Simulation summary

With DFT-HSE06, we obtain for Lu3Mg2GaGe2O12 [I41/a, No. 88] a theoretical energy gap of 5.0 eV. Experimentally, Fe3Al (Fm-3m) has a formation enthalpy of -78 kJ/mol (assessed experimental data). With DFT-r2SCAN, we obtain for L12 triiron aluminide [Pm-3m, No. 221] a formation energy of -0.2 eV atom⁻¹. With DFT-HSE06, we obtain for CaBi2O6 [Pnma] a theoretical direct gap Eg^dir of 1.77 eV. With DFT-PBEsol, we obtain for Pr2PdTiO7 [Imma, No. 74] a bulk modulus of 189 GPa. With r2SCAN+rVV10, we obtain for Cu9Mg2InSn4Te16 [P-4] a ρ of 5.80 g/cm³, a cohesive energy of 3.31 eV atom⁻¹ and a DOS at the Fermi level of 0.065 per eV per atom. Calculations on Fe2CoB [Pnma, No. 62] with DFT-r2SCAN yield a bulk modulus of 207 GPa. With the study of doping limits (r2SCAN, against HSE06's band edges), we obtain for Ge7Si9 [P1, No. 1] an n-type dopability limit below the conduction-band minimum (CBM) of -0.67 eV, a p-type doping limit above the VBM of -1.53 eV and a lower of the n-type and p-type doping limits of -1.53 eV. With DFT-PBEsol, we obtain for KTh2Te2Se (01-12) [P-3m1, No. 164] an E_vac − EF of 2.8 eV. With r2SCAN+rVV10, we obtain for the (21-2) surface of SnCl4 [P21/c] a surface energy γ of 0.1 J/m^2. Calculations on Ca2Y4O4TeF6 [I4/mmm, No. 139] with DFT-r2SCAN yield a net spin moment of 0.0 μB/atom. Calculations on Zr7TiNi8BAs7 [Cm] with DFT-r2SCAN yield a shear elastic modulus of 80 GPa and a Young's modulus of elasticity of 207 GPa. With r2SCAN+rVV10, we obtain for Mo3Ga3Ge2As [Fdd2, No. 43] a volume of 15 Å³/atom. Calculations on MnPO4 (manganese(III) phosphate) [C2/c, No. 15] with harmonic phonons (r2SCAN+U, with PBEsol+U's Born charges) yield a lowest q = 0 optical phonon wavenumber at the r2SCAN+U level (negative for an unstable mode) of 145 1/cm, a r2SCAN+U maximum zone-center phonon frequency without the nonanalytic correction of 1134 1/cm, a lowest phonon frequency at cell-doubling wave vectors (r2SCAN+U, negative if imaginary) of 88 1/cm, an imaginary soft-mode frequency from r2SCAN with a Hubbard U correction (most negative value, 0 if none) of 0 1/cm, an upper limit of the r²SCAN+U phonon spectrum of 1156 1/cm and a ⟨ωph⟩ (r2SCAN+U) of 499 1/cm. With DFT-r2SCAN, we obtain for MnPd4 (3 1 0) [I4/m, No. 87] an E_vac − EF of 4.8 eV. With the study of a defect in HSE06 (with r2SCAN+rVV10's lattice and size correction), we obtain for an I vacancy in Cu2HfI6 [P21/c, No. 14] an EC − ED (HSE06) of 0.40 eV and a deepest defect level from the nearest band edge (HSE06) of 0.40 eV. Calculations on ZnGaAl2SiN5 (1 0 1) [P21, No. 4] with DFT-r2SCAN yield an ionization energy of 5.3 eV.